Relaxed structures from a DFT study of Se on O's site in LiNbO3 (R3c)

They can include metastable forms and reference structures, such as a clean host or a free molecule. Learned potentials proposed many of the starting structures, and made any amorphous part.

A periodic cell (Li16Nb16O47Se, charge +2), relaxed in DD-RSH-CAM with forces of up to 0.24 eV/Å left:
80
Lattice="-5.1376 -8.8986 0 -10.2753 0 0 -5.1376 -2.9662 -9.2559" pbc="T T T"
Nb -12.862 -10.627 -8.66
Nb -17.955 -10.37 -8.562
Nb -15.405 -6.092 -8.615
Nb -10.263 -5.938 -8.576
O -6.667 -2.98 -7.877
O -14.631 -4.508 -7.768
O -9.297 -10.68 -7.696
O -14.341 -7.284 -7.695
O -9.189 -7.202 -7.722
O -11.885 -6.313 -7.668
O -9.71 -4.438 -7.674
O -11.799 -2.789 -7.699
O -14.394 -10.64 -7.623
O -17.37 -8.886 -7.628
O -6.696 -6.167 -7.65
O -11.905 -9.225 -7.169
Li -9.966 -8.885 -7.208
Li -12.656 -4.532 -7.076
Li -7.749 -4.488 -6.956
Li -15.355 -8.925 -6.934
Nb -4.957 -3.299 -6.455
Nb -7.717 -7.392 -6.226
Nb -10.337 -2.957 -6.243
Nb -12.846 -7.333 -6.137
Se -11.559 -10.211 -5.702
O -8.794 -8.648 -5.383
O -11.369 -4.259 -5.381
O -6.106 -4.265 -5.392
O -16.01 -10.342 -5.336
O -13.927 -8.612 -5.322
O -16.394 -7.626 -5.304
O -8.306 -5.874 -5.35
O -13.528 -5.833 -5.335
O -8.753 -3.305 -5.34
O -13.815 -3.143 -5.334
O -11.281 -7.44 -5.17
Li -7.796 -10.334 -4.707
Li -10.258 -5.8 -4.657
Li -5.17 -5.912 -4.575
Li -8.329 -1.659 -4.495
Nb -15.467 -8.811 -3.901
Nb -12.833 -4.45 -3.89
Nb -7.714 -4.433 -3.924
Nb -10.268 -8.734 -3.821
O -7.123 -2.849 -3.125
O -4.179 -1.251 -3.111
O -6.807 -9.076 -3.015
O -14.821 -7.334 -3
O -9.55 -7.255 -2.961
O -11.83 -5.682 -2.992
O -6.683 -5.7 -3.037
O -4.188 -4.66 -3.017
O -9.303 -4.646 -2.995
O -12.233 -2.883 -3.046
O -9.319 -1.227 -3.01
O -11.834 -9.021 -2.909
Li -7.625 -7.36 -2.378
Li -10.247 -2.932 -2.361
Li -5.154 -2.926 -2.406
Li -12.848 -7.375 -2.307
Nb -2.541 -1.544 -1.671
Nb -10.194 -5.941 -1.561
Nb -5.131 -5.893 -1.593
Nb -7.715 -1.453 -1.616
O -8.731 -2.776 -0.779
O -3.611 -2.756 -0.762
O -11.259 -1.727 -0.75
O -8.38 -8.86 -0.738
O -13.453 -8.841 -0.738
O -11.253 -7.196 -0.709
O -6.179 -7.177 -0.706
O -13.801 -6.145 -0.686
O -10.9 -4.394 -0.714
O -5.775 -4.398 -0.725
O -6.124 -1.737 -0.695
O -8.628 -6.105 -0.597
Li -15.4 -8.895 -0.173
Li -7.689 -4.331 -0.115
Li -2.607 -4.447 -0.031
Li -5.211 -0.049 -0.034

A periodic cell (Li16Nb16O47Se, charge +1, net moment 1 μB), relaxed in DD-RSH-CAM with forces of up to 0.25 eV/Å left:
80
Lattice="-5.1376 -8.8986 0 -10.2753 0 0 -5.1376 -2.9662 -9.2559" pbc="T T T"
Nb -17.979 -10.379 -8.552
Nb -15.439 -6.079 -8.633
Nb -10.27 -5.927 -8.574
Nb -12.804 -10.427 -8.53
O -14.643 -4.497 -7.81
O -6.652 -2.891 -7.81
O -9.314 -10.652 -7.673
O -14.394 -7.259 -7.698
O -9.228 -7.22 -7.694
O -11.882 -6.225 -7.668
O -6.728 -6.161 -7.666
O -9.683 -4.426 -7.682
O -11.82 -2.793 -7.686
O -14.427 -10.645 -7.643
O -17.377 -8.883 -7.635
O -12.16 -8.931 -7.596
Li -10.145 -8.875 -7.209
Li -12.681 -4.549 -7.032
Li -7.745 -4.45 -6.98
Li -15.379 -8.916 -6.941
Nb -4.956 -3.33 -6.457
Nb -10.327 -2.973 -6.264
Nb -12.829 -7.402 -6.19
Nb -7.741 -7.412 -6.225
Se -11.405 -10.36 -5.375
O -13.931 -8.643 -5.35
O -13.482 -5.879 -5.369
O -11.331 -4.275 -5.377
O -6.088 -4.336 -5.417
O -8.72 -3.303 -5.372
O -13.776 -3.195 -5.369
O -15.989 -10.362 -5.333
O -8.762 -8.665 -5.332
O -16.393 -7.639 -5.323
O -8.32 -5.89 -5.347
O -11.255 -7.541 -5.229
Li -7.768 -10.373 -4.655
Li -10.271 -5.849 -4.665
Li -15.4 -5.941 -4.61
Li -8.401 -1.616 -4.606
Nb -15.472 -8.81 -3.909
Nb -12.821 -4.448 -3.901
Nb -7.725 -4.446 -3.92
Nb -10.231 -8.742 -3.758
O -12.247 -2.905 -3.054
O -7.109 -2.88 -3.098
O -6.793 -9.092 -3.026
O -14.807 -7.333 -3.028
O -9.526 -7.209 -2.983
O -11.821 -5.717 -3.015
O -6.693 -5.708 -3.035
O -4.187 -4.672 -3.039
O -9.315 -4.613 -3.012
O -9.288 -1.22 -3.031
O -4.143 -1.248 -3.034
O -11.795 -8.979 -2.844
Li -10.284 -2.905 -2.369
Li -5.129 -2.941 -2.386
Li -12.853 -7.369 -2.301
Li -7.634 -7.372 -2.275
Nb -10.221 -5.937 -1.578
Nb -5.133 -5.899 -1.608
Nb -7.716 -1.471 -1.605
Nb -2.569 -1.471 -1.597
O -6.16 -7.2 -0.753
O -8.71 -2.794 -0.778
O -11.226 -1.714 -0.754
O -13.462 -8.855 -0.721
O -8.336 -8.845 -0.738
O -11.256 -7.186 -0.698
O -13.797 -6.158 -0.699
O -8.647 -6.12 -0.65
O -10.922 -4.38 -0.74
O -5.759 -4.403 -0.724
O -3.59 -2.77 -0.735
O -6.105 -1.732 -0.705
Li -15.429 -8.898 -0.157
Li -10.271 -8.903 -0.02
Li -7.674 -4.417 -0.012
Li -2.619 -4.447 -0.037

A periodic cell (Li16Nb16O47Se), relaxed in DD-RSH-CAM with forces of up to 0.29 eV/Å left:
80
Lattice="-5.1376 -8.8986 0 -10.2753 0 0 -5.1376 -2.9662 -9.2559" pbc="T T T"
Li -12.807 -7.442 -9.231
Nb -17.953 -10.388 -8.551
Nb -15.44 -6.057 -8.605
Nb -12.819 -10.409 -8.537
Nb -10.267 -5.935 -8.549
O -14.706 -4.467 -7.787
O -6.675 -2.869 -7.8
O -9.275 -10.684 -7.722
O -12.25 -8.819 -7.742
O -14.426 -7.241 -7.667
O -9.251 -7.246 -7.671
O -11.882 -6.182 -7.657
O -6.757 -6.163 -7.677
O -9.656 -4.432 -7.665
O -11.793 -2.8 -7.678
O -14.436 -10.631 -7.638
O -17.366 -8.878 -7.633
Li -10.182 -8.939 -7.229
Li -12.724 -4.527 -6.997
Li -7.731 -4.467 -6.976
Li -15.379 -8.901 -6.926
Nb -5.007 -3.298 -6.371
Nb -12.796 -7.411 -6.18
Nb -7.733 -7.424 -6.211
Nb -10.301 -2.97 -6.247
Se -11.29 -10.262 -5.469
O -13.483 -5.878 -5.377
O -6.101 -4.408 -5.396
O -11.307 -4.267 -5.358
O -8.69 -3.279 -5.355
O -13.76 -3.208 -5.367
O -15.994 -10.361 -5.329
O -8.7 -8.667 -5.28
O -13.909 -8.648 -5.334
O -16.372 -7.645 -5.321
O -8.328 -5.898 -5.348
O -11.253 -7.454 -5.212
Li -15.389 -5.973 -4.626
Li -10.245 -5.859 -4.637
Li -8.232 -1.61 -4.555
Li -2.612 -1.49 -4.644
Nb -15.448 -8.835 -3.908
Nb -12.827 -4.459 -3.907
Nb -7.707 -4.459 -3.913
Nb -10.241 -8.803 -3.754
O -12.249 -2.916 -3.051
O -6.768 -9.103 -3.017
O -14.793 -7.347 -3.027
O -9.556 -7.229 -3.005
O -11.837 -5.725 -3.008
O -6.695 -5.731 -3.018
O -4.19 -4.673 -3.042
O -9.325 -4.633 -3.032
O -7.123 -2.93 -3.033
O -4.123 -1.259 -2.988
O -9.266 -1.247 -3.031
O -11.811 -9.005 -2.84
Li -10.282 -2.927 -2.357
Li -5.133 -2.949 -2.381
Li -12.848 -7.393 -2.287
Li -7.659 -7.382 -2.284
Nb -10.231 -5.94 -1.601
Nb -5.123 -5.912 -1.603
Nb -7.708 -1.494 -1.581
Nb -2.56 -1.477 -1.582
O -11.21 -1.711 -0.757
O -13.45 -8.869 -0.719
O -8.333 -8.845 -0.735
O -11.251 -7.203 -0.712
O -6.14 -7.206 -0.742
O -13.78 -6.16 -0.708
O -8.648 -6.146 -0.701
O -10.904 -4.384 -0.741
O -5.736 -4.409 -0.716
O -8.703 -2.8 -0.74
O -3.567 -2.775 -0.709
O -6.086 -1.737 -0.695
Li -15.406 -8.906 -0.075
Li -2.597 -4.455 -0.011
Li -5.128 -0.01 -0.007

A periodic cell (Li16Nb16O47Se, charge -1, net moment 1 μB), relaxed in DD-RSH-CAM with forces of up to 0.25 eV/Å left:
80
Lattice="-5.1376 -8.8986 0 -10.2753 0 0 -5.1376 -2.9662 -9.2559" pbc="T T T"
Li -12.813 -7.426 -9.24
Nb -17.94 -10.422 -8.609
Nb -15.404 -6.077 -8.644
Nb -10.273 -5.932 -8.55
Nb -12.827 -10.399 -8.545
O -6.69 -2.857 -7.814
O -9.286 -10.694 -7.695
O -12.237 -8.821 -7.739
O -14.41 -7.262 -7.673
O -9.274 -7.252 -7.676
O -11.889 -6.175 -7.659
O -14.769 -4.493 -7.708
O -9.649 -4.436 -7.666
O -11.797 -2.82 -7.687
O -14.445 -10.625 -7.642
O -17.402 -8.91 -7.607
O -6.767 -6.191 -7.65
Li -10.171 -8.967 -7.194
Li -12.76 -4.538 -6.999
Li -7.691 -4.472 -6.984
Li -15.395 -8.907 -6.94
Nb -4.974 -3.223 -6.388
Nb -7.704 -7.413 -6.274
Nb -10.317 -2.977 -6.259
Nb -12.803 -7.412 -6.182
Se -11.369 -10.27 -5.437
O -13.493 -5.875 -5.381
O -11.312 -4.274 -5.361
O -6.119 -4.335 -5.359
O -8.715 -3.288 -5.363
O -13.741 -3.191 -5.351
O -15.995 -10.366 -5.332
O -13.923 -8.642 -5.331
O -8.731 -8.649 -5.27
O -16.375 -7.648 -5.322
O -8.332 -5.907 -5.338
O -11.262 -7.437 -5.22
Li -7.734 -10.363 -4.653
Li -15.398 -5.94 -4.665
Li -10.235 -5.86 -4.633
Li -8.302 -1.642 -4.554
Nb -7.678 -4.499 -3.979
Nb -15.454 -8.816 -3.907
Nb -12.83 -4.452 -3.908
Nb -10.198 -8.824 -3.803
O -6.777 -9.097 -3.021
O -14.783 -7.34 -3.025
O -9.581 -7.262 -2.983
O -11.853 -5.731 -3.018
O -6.68 -5.744 -3.02
O -9.342 -4.65 -3.014
O -4.192 -4.66 -3.04
O -12.232 -2.919 -3.044
O -7.186 -2.936 -2.977
O -4.11 -1.285 -3.002
O -9.286 -1.232 -3.029
O -11.788 -9.012 -2.825
Li -5.163 -2.956 -2.397
Li -10.256 -2.933 -2.359
Li -12.818 -7.403 -2.295
Li -7.675 -7.382 -2.288
Nb -10.205 -5.896 -1.649
Nb -5.133 -5.91 -1.604
Nb -7.662 -1.495 -1.639
Nb -2.563 -1.483 -1.581
O -13.458 -8.858 -0.709
O -8.344 -8.847 -0.744
O -11.274 -7.162 -0.685
O -6.14 -7.21 -0.745
O -13.797 -6.147 -0.701
O -8.639 -6.144 -0.706
O -10.94 -4.386 -0.733
O -5.749 -4.405 -0.72
O -3.561 -2.782 -0.704
O -8.726 -2.746 -0.686
O -11.22 -1.7 -0.749
O -6.068 -1.742 -0.697
Li -15.395 -8.919 -0.075
Li -10.273 -8.886 -0.049
Li -2.582 -4.458 -0.01
